DFT-r2SCAN predicts that RbAu(IO3)4 in P1, #1 has a calculated band gap of 2.5 eV. In the lab, RbAu(IO3)4 (C2) shows a band gap of 2.5 eV.
DFT-HSE06 predicts that LiSiC in P-3m1, #164 has a calculated band gap of 0.0 eV.